Fe2O3 (R-3c): calculated and measured properties

### Formation energy
| source | value | notes |
|---|---|---|
| experiment | -196.5 kcal/mol, or -1.704 eV/atom | formation enthalpy, hematite, 298 K |
| experiment | -824.2 kJ/mol, or -1.708 eV/atom | formation enthalpy, α, 298 K |
| hybrid DFT (HSE06) | -1.284 eV/atom | calculated |
| BEEF-vdW | -1.18 eV/atom | calculated |
| DFT (PBE) | -1.189 eV/atom | calculated |
| DFT (PBEsol) | -1.305 eV/atom | calculated |
| DFT (r2SCAN) | -1.373 eV/atom | calculated |
| vdW-DF2 | -1.548 eV/atom | calculated |

### Band gap
| source | value | notes |
|---|---|---|
| experiment | 2.2 eV | hematite, direct |
| experiment | 2.1 eV | hematite, n-type |
| experiment | 2.0 eV | hematite (corundum type), literature experiment |
| experiment | 2.3 eV | hematite, 298 K, n-type |
| PBEsol+SOC | 0.00 eV | calculated |
| AM05 | 0.00 eV | calculated |
| BLYP | 0.00 eV | calculated |
| WC | 0.00 eV | calculated |
| revPBE | 0.00 eV | calculated |
| PBE+U | 0.32 eV | calculated |
| r²SCAN+rVV10 | 0.31 eV | calculated |
| DFT (r2SCAN) | 0.00 eV | calculated |
| DFT (LDA) | 0.00 eV | calculated |
| vdW-DF2 | 0.00 eV | calculated |
| BEEF-vdW | 0.00 eV | calculated |
| DFT (PBEsol) | 0.00 eV | calculated |

### Volume
| source | value | notes |
|---|---|---|
| experiment | 10.06 Å³/atom | diffraction |
| DFT (PBE) | 8.803 Å³/atom | calculated |
| MACE-MPA-0 (machine-learned potential) | 10.91 Å³/atom | calculated |
| DFT (PBEsol) | 8.566 Å³/atom | calculated |
| HSE03 | 8.693 Å³/atom | calculated |
| BEEF-vdW | 8.949 Å³/atom | calculated |
| vdW-DF2 | 9.371 Å³/atom | calculated |
| CHGNet 0.3.0 (machine-learned potential) | 10.67 Å³/atom | calculated |
| hybrid DFT (HSE06) | 8.683 Å³/atom | calculated |
| SevenNet-0 (machine-learned potential) | 10.67 Å³/atom | calculated |
| rigid-ion Morse (force field) | 9.503 Å³/atom | calculated |
| PET-OMat-S (machine-learned potential) | 10.63 Å³/atom | calculated |

### Lattice constant a
| source | value | notes |
|---|---|---|
| experiment | 5.036 Å | corundum-type alpha, hexagonal setting, powder XRD |
| experiment | 5.039 Å | hematite, powder, hydrothermal, annealed at 673 K, 36 nm crystallites, 0.35% water loss, X-ray diffraction |
| experiment | 5.04 Å | hematite |
| DFT (PBEsol) | 4.729 Å | calculated |
| DFT (r2SCAN) | 4.778 Å | calculated |
| DFT (PBE) | 4.774 Å | calculated |

### Highest zone-center phonon (calculated without LO-TO splitting)
| source | value | notes |
|---|---|---|
| experiment | 610 cm⁻¹ | corundum-type alpha, powder, Raman spectroscopy |
| experiment | 614 cm⁻¹ | corundum-type alpha, powder, Raman |
| PET-OMat-S (machine-learned potential) | 634.1 cm⁻¹ | calculated |
| DFT (PBEsol) | 630.4 cm⁻¹ | calculated |

### Density
| source | value | notes |
|---|---|---|
| experiment | 5.26 g/cm³ | hematite, specific gravity |
| experiment | 5.3 g/cm³ | haematite (α) |
| experiment | 5200 kg/m³, or 5.2 g/cm³ | hematite, 293 K |
| experiment | 5240 kg/m³, or 5.24 g/cm³ | trigonal, 293 K |
| DFT (r2SCAN) | 6.136 g/cm³ | calculated |
| DFT (PBEsol) | 6.191 g/cm³ | calculated |
| DFT (PBE) | 6.024 g/cm³ | calculated |

### Lattice constant c
| source | value | notes |
|---|---|---|
| experiment | 13.824 Å | hematite, powder XRD Rietveld |
| experiment | 13.78 Å | α (hematite), powder, X-ray diffraction |
| experiment | 13.772 Å | - |
| DFT (r2SCAN) | 13.11 Å | calculated |
| DFT (PBEsol) | 13.27 Å | calculated |
| DFT (PBE) | 13.32 Å | calculated |

### Net moment
| source | value | notes |
|---|---|---|
| experiment | 0.002 μB | saturation moment per atom, α (hematite), in a saturating field, along perpendicular to [111], weak ferromagnetic moment of canted antiferromagnet |
| vdW-DF2 | 0.4 μB/atom | calculated |
| PBEsol+SOC | 0.401 μB/atom | calculated |
| WC | 0.4 μB/atom | calculated |
| DFT (LDA) | 0.4 μB/atom | calculated |
| BEEF-vdW | 0.4 μB/atom | calculated |
| DFT (PBE) | 0.399 μB/atom | calculated |
| BLYP | 0.4 μB/atom | calculated |
| PBE+U | 2 μB/atom | calculated |
| DFT (r2SCAN) | 1.241 μB/atom | calculated |
| DFT (PBEsol) | 0.4 μB/atom | calculated |
| HSEsol | 0.4 μB/atom | calculated |
| hybrid DFT (HSE06) | 0.4 μB/atom | calculated |
| AM05 | 0.401 μB/atom | calculated |
| HSE03 | 0.4 μB/atom | calculated |